Simulation summary

Formula & Space group & System & Theory & Calculated E$_{g}$ (direct) [eV] & experiment \\
\hline
cubic LaAlO$_{3}$ & - & -2.4% biaxial strain in the (111) plane & HSE06@PBE & 5.234 & unstrained LaAlO3 (R-3c): band gap 5.6 eV (single crystal, optical measurement) \\
CsO3Cl & Pnma & +1.2% biaxial strain in the (001) plane & PBEsol & 5.553 & - \\
monoclinic La2 Lu1 O6 Y1 & Pm & -1% uniaxial strain along [001] & PBE & 4.323 & - \\
Re1 S2 Se2 V1 & - & two-dimensional (2D) nanosheet, -0.5% uniaxial strain in its plane, at right angles to a shortest lattice vector & PW91 & 1.216 & - \\
ZrSe2 & - & sheet & GFN1-xTB (tight binding) & 0.676 & - \\
layered α-LiAlO$_{2}$ & - & - & HSE06@PBE & 8.418 & - \\
orthorhombic ordered Si$_{0.75}$Ge$_{0.25}$O$_{2}$ & Cmmm & - & PBEsol+U & 3.532 & - \\
zinc-blende GaAs & F-43m & +1.6% uniaxial strain along [110] & r²SCAN0 & 1.765 & unstrained GaAs (sphalerite, F-43m): band gap 1.42 eV (298 K) \\
rock-salt LiCl & Fm-3m & -0.8% uniaxial strain along [001] & PBE & 6.264 & unstrained LiCl (Fm-3m): band gap 9.33 eV \\
rutile-type ZrO$_{2}$ & - & -2.25% biaxial strain in the (001) plane & MS2 & 4.043 & unstrained ZrO2 (monoclinic, P21/c): smallest direct gap 5.3 eV (electron energy loss spectroscopy) \\
trigonal Cr2 K3 Li1 O8 & P-3m1 & - & PBEsol & 2.870 & - \\
cubic Cl1 Na1 O6 Sr2 & Fm-3m & - & HSE06@PBE & 3.174 & - \\